Simulation summary

compound  symmetry  system  method  remark  result  experimental value
HfNb2CN2  P3m1  -  PET-OMat-S (machine-learned potential)  -  formation enthalpy -1.05 eV/atom  -
ZnTa2O6  P42/mnm  -  PBEsol  -  crystallographic density Dx 8.434 g/cm3; ⟨dNN⟩ 1.992 angstrom; unit-cell parameter a 4.743 angstrom; c-axis lattice parameter 9.159 angstrom; average distance from the Zn site to its 6 nearest neighbors 2.108 angstrom  -
MnFe3  C2/m  -  MACE-MPA-0 (machine-learned potential)  -  average volume per atom 10.7 Å^3/atom  -
Cr2In  I4/mmm  +5.4% shear strain between [100] and [001]  LDA  -  electronic density of states near the Fermi level (within about 0.2 eV) 0.941 states/eV per atom; average electron speed at the Fermi level 2.684 10⁵ m/s; strain-induced change in total energy 12.31 meV per atom; shearing stress (τ) 5.272 GPa  -
CdZrO3  R3c  -  r²SCAN  -  single-crystal elastic constant C13 124.3 GPa; single-crystal elastic constant C33 215.7 GPa; single-crystal elastic constant C44 73.84 GPa; ν_VRH 0.322; polycrystalline longitudinal sound velocity 6.514 km s⁻¹; transverse wave speed cT in a polycrystalline solid 3.336 km s⁻¹  -
CuInC2O6  R-3  pressure: 1.5 GPa  PBEsol  -  relative change in volume ΔV/V0 -1.570 %  -
ordered MgS0.5Te0.5  P3m1  -  PBEsol  -  electron effective mass 0.22 m_0  -
Ga3Al3P5As  P3m1  +1% biaxial strain in the (0001) plane  RPBE  -  average volume per atom 22.4 Å^3/atom  -
YRh3C  Pm-3m  +1.5% [111] uniaxial strain  PBEsol  -  theoretical VBM–CBM gap 0.00 eV  -
Rb3Au3Sb2  R-3m  -2.25% strain along [0001], no Poisson relaxation  PBEsol+D3(BJ)  -  hole effective mass mh* harmonically averaged over directions 0.299 m_0  -
Al2PAs  R3m  -1% biaxial strain in the (0001) plane  PET-OMat-S (machine-learned potential)  -  strain-induced change in total energy 2.282 meV per atom; mean in-plane stress (negative in compression) -1.693 GPa  -
ordered Cd0.5Zn0.5Cl2  C2/m  applied [010]–[001] shear of +3%  HSE06@PBE  -  theoretical VBM–CBM gap 4.97 eV  -
AlB5Sb6  Amm2  -  PBE+D3(BJ)  -  formation enthalpy 0.90 eV/atom  -
ordered GaP0.25As0.75  R3m  -3% [0001] uniaxial strain  PBEsol  -  theoretical Eg^dir 0.374 eV  GaP0.25As0.75 (alloy, F-43m): band gap 1.72 eV (film, photoluminescence)
SrTi2ZrO6  P4/mmm  pressure: 12 GPa  r²SCAN  doubtful  total magnetic moment per atom 0.00 μB per atom  -
NiAs-type TiSb  P6_3/mmc  -  PBE  -  electronic density of states near the Fermi level (within about 0.2 eV) 0.930 states/eV per atom  -
CaCdF4  P4/mmm  -  PBE  -  static dielectric constant 8.8  -
zinc-blende PbS  -  -  r²SCAN  doubtful: the cell is unstable against strain in DFT  single-crystal elastic constant C11 39.96 GPa; single-crystal elastic constant C12 38.23 GPa; single-crystal elastic constant C44 -7.97 GPa  -
ordered Hf0.5Zr0.5Se2  P-3m1  +1% isotropic strain within the (0001) plane  PET-OMAD-S+D3(BJ) (machine-learned potential)  -  lowest optical-branch frequency at the BZ center (negative for an imaginary mode) 34.84 cm-1  -
Zn4ZrP2As2  P4/mmm  (001) biaxial strain, ε∥ = +2%, ε⊥ = 0  PBEsol  -  electronic density of states near the Fermi level (within about 0.2 eV) 0.169 states/eV per atom; strain-induced change in total energy 8.311 meV per atom; mean in-plane stress (negative in compression) 3.510 GPa  -
CsBiO3  Pm-3m  -  revPBE+D3(BJ)  doubtful  electronic density of states near the Fermi level (within about 0.2 eV) 0.571 states/eV per atom  -
SnSi2CGe2  Imm2  -  LDA  doubtful: the k-mesh, or the interpolation on it, may be too coarse  electronic density of states near the Fermi level (within about 0.2 eV) 0.229 states/eV per atom  -
ScSb3Se3Te3  R3m  -  PBE+D3(BJ)  -  crystallographic density Dx 6.098 g/cm3; ⟨dNN⟩ 2.888 angstrom; unit-cell parameter a 4.087 angstrom; c-axis lattice parameter 58.17 angstrom; average distance from the Sc site to its 6 nearest neighbors 2.842 angstrom  -
Li2MnCu2O4  Cmcm  -  PBE+U  -  unit-cell parameter a 8.616 angstrom; b lattice parameter 6.993 angstrom; c-axis lattice parameter 6.444 angstrom  -
Sr2BiNbTe6  P-3m1  -  LAK  doubtful: it includes the strain energy of another functional's geometry  formation enthalpy -0.53 eV/atom  -
VMo2CrN4  P-3m1  -  LDA  -  formation enthalpy -1.03 eV/atom  -
CoAl3  Pm-3m  -1.2% [111] uniaxial strain  SevenNet-l3i5 (machine-learned potential)  without LO-TO splitting  highest phonon wavenumber at q = 0 (without LO–TO splitting) 425 cm-1  -
Ti2CuAl  Pmmm  +4.5% shear strain between [001] and [100]  PBE  -  ⟨dNN⟩ 2.659 angstrom; smallest first-neighbour distance of titanium 2.635 angstrom; d_max from Ti to its first coordination shell 2.910 angstrom  -
W5Mo2  Fmmm  +0.75% isotropic strain within the (100) plane  PBE  -  unit-cell parameter a 3.161 angstrom; b lattice parameter 4.524 angstrom; c-axis lattice parameter 31.72 angstrom; crystallographic density Dx 16.27 g/cm3; ⟨dNN⟩ 2.757 angstrom; smallest first-neighbour distance of tungsten 2.757 angstrom  -
GaP  R-3m  +2.4% biaxial strain in the (0001) plane  HSE06@PBE  -  theoretical Eg^dir 1.602 eV  unstrained GaP (F-43m): smallest direct gap 2.76 eV (E0 transition)
CoNi4Si10  R-3m  -1.2% isotropic strain within the (0001) plane  LDA  -  εzz (z normal to the (0001) plane) 0.819 %  -
Zn2SnGeO6  R3  +3% biaxial strain in the (0001) plane, other dimensions held  PBE  doubtful  strain-induced change in total energy 26.01 meV per atom  -